Calculated properties

1. Mg2NiAg (space group P4/mmm): PBEsol volume 15.7 Å3/atom
2. LaPt2GaGe (space group I4mm): PBEsol volume 19.1 Å3/atom
3. Cs2GeP2 (space group Ibam), -2.4% (100) biaxial strain: LDA volume 30.8 Å3/atom
4. NbGa (space group Cmmm): PET-MAD-S 1.6 (machine-learned potential) (remark: doubtful: it relaxed to a cell whose proportions differ from the given one's by over 8%) volume 16.5 Å3/atom
5. Cd2Mg3S2Te3 (space group R3m): PBEsol volume 29.4 Å3/atom
6. YCu (space group Pm-3m): SCAN+rVV10 volume 20.3 Å3/atom
7. HfTiSi (space group P-62m): r²SCAN+rVV10 volume 17.0 Å3/atom
8. TaNb2Sb3 (space group Imm2): MACE-MPA-0 (machine-learned potential) volume 21.5 Å3/atom
9. YWN3 (space group R3c), at 10 GPa: PET-OMat-S+D3(BJ) (machine-learned potential) volume 11.6 Å3/atom
10. Mg2CdSe2Te (space group Cmc2_1): HSE06 volume 29.2 Å3/atom
11. Pd7Ag (space group Fm-3m): HSE06 volume 15.2 Å3/atom
12. ZrTiAg (space group I4mm): PET-OMat-S (machine-learned potential) volume 19.4 Å3/atom
13. Mg2HfTiN4 (space group P2/m), +1.5% strain applied along the [001] axis: PET-OMAD-S (machine-learned potential) volume 10.5 Å3/atom
14. Ca2Pd2Ag (space group C2/m): r²SCAN+D3(BJ) volume 21.3 Å3/atom
15. triclinic Mg2V2O7, -3% (010) biaxial strain: PBEsol volume 11.7 Å3/atom [expt.: unstrained Mg2V2O7 (P-1): volume = 12.13 Å³/atom (diffraction)]
16. TiSiC2 (space group P63mc), at 10 GPa: PET-OMAD-S+D3(BJ) (machine-learned potential) volume 10.8 Å3/atom
17. CuNi4Zn5 (space group P4/mmm): MACE-MPA-0 (machine-learned potential) volume 12.3 Å3/atom
18. TiTa2Mo3 (space group Cmm2): SOGGA volume 16.1 Å3/atom
19. PbCdTe2 (space group Pmc2_1): r2SCAN volume 40.2 Å3/atom
20. ZnHg4Se2Te3 (space group I-4m2): HSE06 volume 31.6 Å3/atom
21. In2PSb (space group C2/m): PET-OMat-S (machine-learned potential) volume 25.1 Å3/atom
22. InGa2AlP4 (space group I-42m): HSE06 volume 21.6 Å3/atom
23. Ga2AlNSb2 (space group P3m1): HSE06 volume 23.0 Å3/atom
24. HgTl (space group Pm-3m): PBEsol volume 26.4 Å3/atom [expt.: volume = 25.64 Å³/atom (diffraction)]